First-principles data

GeSb2Te4, sheet / rev-vdW-DF2 (remark: doubtful) / CBM depth below vacuum: 4.38 eV
Ge2SiC (P-6m2), at 1.5 GPa / r²SCAN+D3(BJ) / lowest zone-centre optic mode frequency (negative when imaginary): -203.2 cm⁻¹
antiperovskite ZnCo3N, spins alternating (111) planes / RPBE / net magnetic moment μ: 0.00 μB per atom
GeSi7 (Cm, monoclinic), at 1 GPa / GFN1-xTB (tight binding) / mean atomic volume: 22.0 Å3/atom
scandium niobium hydride (ScNbH2) (Pmmm, orthorhombic), +2.4% uniaxial strain along [100], other dimensions held / RPBE (remark: doubtful) / ⟨vF⟩: 3.048 10⁵ m/s
In2NAs (P-4m2, tetragonal), on the lattice of In2NP / r2SCAN (remark: doubtful) / N(E) within ~0.2 eV of EF: 0.090 states/eV per atom
intermetallic Fe2MnNi (P2/m, monoclinic) / PBE (remark: not the ground state) / E_f: 0.10 eV/atom
2H-ScCuO2 (P6_3/mmc, hexagonal) / optB86b-vdW+U / theoretical bandgap: 2.78 eV; vs experiment: ScCuO2 (phase not stated): band gap = 3.5 eV
hafnium titanium tungsten nitride (HfTi2W3N6) (P3m1, trigonal), -2% biaxial strain in the (0001) plane / PBEsol / N(E) within ~0.4 eV of EF: 0.348 states/eV per atom / total energy per atom referenced to zero strain: 17.38 meV/atom / mean in-plane stress (negative in compression): -14.50 GPa
intermetallic MnPtPd2Co4 (Pmmm, orthorhombic) / LDA (VWN) / DOS at EF: 1.319 states/eV per atom / spin polarization near EF: -60.07 % / highest spin moment of any atom: 3.178 μ_B
Zn5S3SeTe (Imm2, orthorhombic), -0.5% biaxial strain in the (001) plane / LAK (remark: doubtful) / mh* (harmonic average over directions): 0.502 m_e
InGaSe2 (R3m) / LDA (remark: doubtful: the gap is so narrow that the bands may be crossed or inverted) / theoretical lowest direct band-gap energy E_dir: 0.141 eV
yttrium tantalum oxide (YTaO4) (P-4m2, tetragonal), at 6 GPa / AM05 / theoretical bandgap: 2.23 eV; vs experiment: YTaO4 (P2/c): optical gap = 5.1 eV (at an unstated temperature, from absorption and luminescence, on a powder)
Nowotny–Juza ZnLiP / MACE-MPA-0 (machine-learned potential) (remark: without LO-TO splitting) / maximum zone-center phonon frequency (no LO-TO splitting): 356 cm⁻¹; vs experiment: highest zone-centre phonon = 363 cm⁻¹ (Raman scattering)
yttrium scandium indium nitride (YSc2InN4) (R3m, rhombohedral), -2.4% biaxial strain in the (0001) plane / MACE-MPA-0+D3(BJ) (machine-learned potential) / total energy per atom referenced to zero strain: 19.78 meV/atom / mean in-plane stress (negative in compression): -11.08 GPa
gallium phosphide (GaP) (R-3m, rhombohedral) / PBE / mh* (harmonic average over directions): 0.205 m_e; vs experiment: GaP (zincblende, F-43m): hole mass = 0.5 m_e (300 K)